Q: What does DFT (PBEsol) give for the (001) surface of HfTa2C3 (I4/mmm) (13.5 Å film)?
A: The near-Fermi-level density of states (DOS, window half-width ≈ 0.2 eV) is 0.326 states/eV per atom.

Q: What does DFT (PBE) give for ordered NiAl1.5In1.5 (P2/m, monoclinic)?
A: The mean separation ⟨d⟩ between aluminum and its 3 closest neighbors is 2.643 Å and the mean separation ⟨d⟩ between indium and its 3 closest neighbors is 2.770 Å.

Task: estimate the DFT (PBEsol) result for the (010) facet of Fe-Co-Ni compound FeCoNi (Imm2, orthorhombic) (5.3 Å thick film).
Answer: WF 4.76 eV

Task: estimate the hybrid DFT (HSE06) result for a Cl atom occupying a S lattice site in WMoSTe3 (P3m1, trigonal) (biaxially strained by +2.4% in the ordered crystal's own (0001) plane, 1 out of 4) (remark: doubtful).
Answer: cell spin magnetic moment 1 μB

Q: What does rev-vdW-DF2 give for SnGe7Se5TeS2 (Pm, monoclinic)?
A: The hole effective mass m_h* harmonically averaged over directions is 0.477 m₀ and the excess enthalpy over a mechanical mixture of Pm SnGe7Se5Te3 and Pm SnGe7Se5S3 is 1.582 meV per atom.

Task: estimate the DFT (PBEsol) result for In4Al4AsP3Bi4 (Imm2, orthorhombic).
Answer: E_f -0.06 eV atom⁻¹

Q: What does DFT (PBE) give for the (110) facet of ZrSiO4 (zirconium(IV) silicate) (I4_1/amd, tetragonal) (4.7 Å thick film)?
A: The conduction band minimum below the vacuum level is 3.88 eV.

Q: What does DFT (PBEsol) give for titanium chromium nitride (Ti3Cr2N5) (C2/m, monoclinic)?
A: The atomic volume is 8.9 Å³ per atom.

Task: estimate the PBE+D3(BJ) result for W2Mo2S3Se5 (Pm, monoclinic).
Answer: a 5.588 Å, unit cell dimension b 3.231 Å and c lattice constant 12.57 Å

Q: What does DFT-LDA give for a Ni atom occupying a Zn lattice site (site 1 of 3) in ordered Mg0.375Zn0.625O (Amm2, orthorhombic) (with 20% nickel)?
A: The a is 3.206 Å, the unit cell dimension b is 12.81 Å, the c lattice constant is 8.844 Å, the average bond length at the dopant site (4 nearest neighbors) is 1.918 Å and the relative change in volume per atom is -0.914 %.

Q: What does DFT (r2SCAN) give for molybdenum cobalt sulfide (Mo2CoS4) (C2/m, monoclinic)?
A: The atomic volume is 15.2 Å³ per atom.
In the lab, it shows a volume of 15.82 Å³/atom (diffraction).

Task: estimate the DFT (PBE) result for yttrium scandium nitride (YSc4N5) (C2/m, monoclinic).
Answer: atomic volume 12.2 Å³ per atom